Simulation summary

DFT (LDA) predicts that hexagonal lithium iodate (+2% uniaxial strain along [0001], other dimensions held) has a direction-averaged hole mass mh (harmonic mean) of 6.282 m_0, a strain energy Es of 1.033 meV/atom and a σ_uniaxial (tensile > 0) of 1.377 GPa.
DFT (r2SCAN) predicts that Cs3H2F [Cmcm] has a direction-averaged hole mass mh (harmonic mean) of 0.950 m_0 and a total energy with respect to the I4/mmm-ordered phase of -1.796 meV/atom.
hybrid DFT (HSE06) predicts that ScCs2I5 [P4/mmm] (remark: doubtful) has a direction-averaged hole mass mh (harmonic mean) of 0.928 m_0.
DFT-PBEsol predicts that wurtzite aluminium phosphide (-0.75% biaxial strain in the (0001) plane) has a direction-averaged hole mass mh (harmonic mean) of 0.435 m_0, a strain energy Es of 1.363 meV/atom and a ⟨σ∥⟩ (tension positive) of -1.434 GPa.
HLE16 gives Pt3Ti2ZrSi3 [P3m1] a direction-averaged hole mass mh (harmonic mean) of 0.733 m_0.
DFT-PBEsol predicts that cubic spinel zinc gallium oxide (+0.5% biaxial strain in the (001) plane) (remark: doubtful) has a direction-averaged hole mass mh (harmonic mean) of 1.622 m_0.
DFT (r2SCAN) gives Cd2HgS2Se [R3m] a direction-averaged hole mass mh (harmonic mean) of 0.174 m_0.
WC predicts that a 2D form of MoWS3Se (+2% uniaxial strain in its plane, at right angles to a shortest lattice vector) has a direction-averaged hole mass mh (harmonic mean) of 2.708 m_0.
DFT-PBEsol predicts that Zn5BeSe2Te4 [P3m1] has a direction-averaged hole mass mh (harmonic mean) of 0.264 m_0.
DFT (r2SCAN) gives Ta2S5 [C2/c] a direction-averaged hole mass mh (harmonic mean) of 0.458 m_0.
DFT (r2SCAN) gives PbSrTi2O6 [P4/mmm] (remark: doubtful) a direction-averaged hole mass mh (harmonic mean) of 1.410 m_0.
DFT (r2SCAN) predicts that NiYSb [F-43m] (+1.6% biaxial strain in the (001) plane) (remark: doubtful: the gap is so narrow that the bands may be inverted) has a direction-averaged hole mass mh (harmonic mean) of 0.213 m_0.
PBEsol+D3(BJ) predicts that MgCaSr2Cl8 [Cmmm] has a direction-averaged hole mass mh (harmonic mean) of 2.574 m_0.
r2SCAN+D3(BJ) gives C4H12Br4FeAs [F-43m] (+4.5% shear strain between [001] and [110]) a direction-averaged hole mass mh (harmonic mean) of 1.135 m_0, a highest spin magnetic moment among all atomic sites of 3.858 μ_B, a strain energy Es of 0.456 meV/atom and a shearing stress of 0.214 GPa.
DFT (LDA) predicts that F (elemental fluorine) [C2/m] (remark: doubtful) has a direction-averaged hole mass mh (harmonic mean) of 3.426 m_0.
HSE06+D3 predicts that C3H12AlN [R3m] (at 3 GPa) (remark: doubtful) has a direction-averaged hole mass mh (harmonic mean) of 2.723 m_0.
DFT (r2SCAN) gives iron(III) vanadate-IV a direction-averaged hole mass mh (harmonic mean) of 0.879 m_0 and a highest spin magnetic moment among all atomic sites of 4.046 μ_B. Experiment gives FeVO4 (P-1) an ordered moment of 4.51 μB (for Fe, the largest of three sites, along the ellipse's major axis, at 2 K, by neutron diffraction).
DFT (r2SCAN) gives Cu3PS4 (copper(I) tetrathiophosphate) [I-42m] a direction-averaged hole mass mh (harmonic mean) of 0.494 m_0.
rev-vdW-DF2 gives As2S3 (diarsenic trisulfide) [Pnma] a direction-averaged hole mass mh (harmonic mean) of 0.786 m_0.
DFT (r2SCAN) predicts that Cd2ZnS2Se [P3m1] has a direction-averaged hole mass mh (harmonic mean) of 0.361 m_0.
DFT-PBEsol predicts that AlLuH6 [R-3m] (at 6 GPa) (remark: doubtful) has a direction-averaged hole mass mh (harmonic mean) of 0.353 m_0.
TM gives C10H8N2S [P-1] (at 1.5 GPa) a direction-averaged hole mass mh (harmonic mean) of 2.951 m_0.
DFT-PBEsol predicts that Zn3Se2Te [P31m] has a direction-averaged hole mass mh (harmonic mean) of 0.232 m_0.
DFT (r2SCAN) predicts that CdZnPbSe4 [I-4] (on the lattice of CdZnSnSe4) has a direction-averaged hole mass mh (harmonic mean) of 0.198 m_0.